[r2SCAN+rVV10] Cs2Te2S in Pnma, (201) surface: surface formation energy = 0.23 J m⁻²
[r2SCAN+rVV10] Sr2Mg2O(BO3)2 in R-3m: formation energy = -2.85 eV atom⁻¹
[hybrid DFT (HSE06)] TiS3 in P2_1/m: calculated energy gap = 1.08 eV; vs measured: optical gap = 1.0 eV (rounded literature value)
[r2SCAN+rVV10] Cs4OI2 in I4/mmm: calculated energy gap = 1.22 eV
[DFT (r2SCAN)] RuNbSb half-Heusler: formation energy = -0.53 eV atom⁻¹
[HSE06+D3] Zn2CdO3 in Cmc2_1: calculated min. direct gap = 1.90 eV, theoretical density = 6.25 g cm⁻³, energy relative to competing phases = 28 meV/atom
[r2SCAN+U] V2CrFe2LiO8 in Cm: formation energy = -2.19 eV atom⁻¹
[r2SCAN+rVV10] SnLa3 in Pm-3m: bulk modulus = 44 GPa
[DD-RSH-CAM with spin-orbit coupling] AlGa2InSb4 in P-42m: calculated energy gap = 0.68 eV
[r2SCAN+rVV10] Ga20Au11K in P4mm: net spin moment = 0.00 μ_B/atom
[DFT (r2SCAN)] Ni2Fe in I4/mmm: formation energy = -0.07 eV atom⁻¹
[PBE0] Ti2ScNaO6 in Pmc2_1: ion-clamped dielectric constant = 4.91, wavenumber of the lowest optical phonon at the Γ point = 137 cm^-1, wavenumber of the highest vibrational mode at the Brillouin zone center with TO–LO splitting = 876 cm^-1
[DFT (PBEsol)] Nb5BeSi2 in I4/mcm: cell volume per atom = 15.3 Å³/atom
[AMSET without the carriers' screening of phonons (r2SCAN's bands fitted to HSE06's, with spin-orbit coupling)] TaCu3Te2Se2 in Cmm2, temperature: 900, bands: hse06, carriers: electrons, doping: 19: S (AMSET, ne = 10¹⁹ cm⁻³, T = 900 K) = -545 uV/K, (S²σ)_max (n-type, T = 900 K, AMSET) = 22.9 μW/(cm K²), maximum n-type power factor along the best axis at 900 K (AMSET) = 23.3 μW/(cm K²), AMSET n-type PF_best/PF_worst at 900 K and the optimal doping for the best axis = 1.0, ZT at optimal n-type doping (T = 900 K, assumed κL) = 1.45
[DFT (r2SCAN)] BeAg2SiO4 in C222_1: theoretical density = 5.80 g cm⁻³, energy relative to competing phases = 25 meV/atom, E_coh per atom = 5.10 eV atom⁻¹
[r2SCAN's bands fitted to HSE06's (with spin-orbit coupling)] SrPb3Se4 in Pm-3m, temperature: 900, bands: hse06, carriers: electrons, doping: 19: HSE06 band gap of the underlying bands, including spin–orbit coupling = 0.25 eV